First-principles data

AuGa5Te8 (P-42m, tetragonal) by SG4 -> elastic stiffness c13 24.65 GPa, elastic stiffness c33 47.89 GPa, elastic stiffness c44 20.65 GPa, Voigt-Reuss-Hill Poisson ratio ν_VRH 0.280
ScRhAu2 (I4/mmm, tetragonal) by PBEsol -> elastic stiffness c13 132.7 GPa, elastic stiffness c33 234.4 GPa, elastic stiffness c44 88.12 GPa, Voigt-Reuss-Hill Poisson ratio ν_VRH 0.318, isotropic aggregate VP 4.405 km/s, S-wave velocity of the polycrystalline material 2.274 km/s
FeMn2CoNi8 (P-31m, trigonal) by r²SCAN -> elastic stiffness c13 101.8 GPa, elastic stiffness c33 371.5 GPa, elastic stiffness c44 62.81 GPa, largest local magnetic moment (spin contribution) 3.547 μB, Voigt-Reuss-Hill Poisson ratio ν_VRH 0.318, isotropic aggregate VP 5.801 km/s
Cs3Rb2AuBi2 (R-3m, rhombohedral) by PBEsol -> elastic stiffness c13 4.07 GPa, elastic stiffness c33 33.62 GPa, elastic stiffness c44 3.47 GPa, Voigt-Reuss-Hill Poisson ratio ν_VRH 0.306, isotropic aggregate VP 1.975 km/s, S-wave velocity of the polycrystalline material 1.045 km/s
BaCoGe (P4/nmm) by PBEsol -> elastic stiffness c13 14.80 GPa, elastic stiffness c33 20.78 GPa, elastic stiffness c44 5.99 GPa, largest local magnetic moment (spin contribution) 0.026 μB, Voigt-Reuss-Hill Poisson ratio ν_VRH 0.250
LaTlI (P-3m1, trigonal) by LDA -> elastic stiffness c13 15.19 GPa, elastic stiffness c33 27.07 GPa, elastic stiffness c44 11.15 GPa, Voigt-Reuss-Hill Poisson ratio ν_VRH 0.275
CrPt3 (P63/mmc) by r²SCAN -> elastic stiffness c13 150.8 GPa, elastic stiffness c33 321.6 GPa, elastic stiffness c44 35.83 GPa, largest local magnetic moment (spin contribution) 3.248 μB, Voigt-Reuss-Hill Poisson ratio ν_VRH 0.357, isotropic aggregate VP 4.242 km/s; vs measured: CrPt3 (Pm-3m): ordered moment 2.88 μB (for Cr, polarized neutron diffraction)
ZrRuPdGa (I-4m2, tetragonal) by PBEsol -> elastic stiffness c13 161.3 GPa, elastic stiffness c33 255.0 GPa, elastic stiffness c44 79.27 GPa, Voigt-Reuss-Hill Poisson ratio ν_VRH 0.346, isotropic aggregate VP 5.302 km/s, S-wave velocity of the polycrystalline material 2.574 km/s
Ta2RuPt (I4/mmm, tetragonal) by PBEsol -> elastic stiffness c13 206.3 GPa, elastic stiffness c33 447.3 GPa, elastic stiffness c44 131.4 GPa, Voigt-Reuss-Hill Poisson ratio ν_VRH 0.344
Co2Pd2Ni (I4mm, tetragonal) by PBEsol -> elastic stiffness c13 178.4 GPa, elastic stiffness c33 287.6 GPa, elastic stiffness c44 120.9 GPa, largest local magnetic moment (spin contribution) 1.842 μB, Voigt-Reuss-Hill Poisson ratio ν_VRH 0.314, isotropic aggregate VP 5.689 km/s
SrCa2Al (P4/mmm, tetragonal) by PBEsol -> elastic stiffness c13 17.13 GPa, elastic stiffness c33 31.96 GPa, elastic stiffness c44 15.89 GPa, Voigt-Reuss-Hill Poisson ratio ν_VRH 0.247, isotropic aggregate VP 4.155 km/s, S-wave velocity of the polycrystalline material 2.408 km/s
FeCo2Ni2 (R-3m, rhombohedral) by PBEsol -> elastic stiffness c13 116.6 GPa, elastic stiffness c33 451.5 GPa, elastic stiffness c44 91.48 GPa, largest local magnetic moment (spin contribution) 2.381 μB, Voigt-Reuss-Hill Poisson ratio ν_VRH 0.289, isotropic aggregate VP 6.326 km/s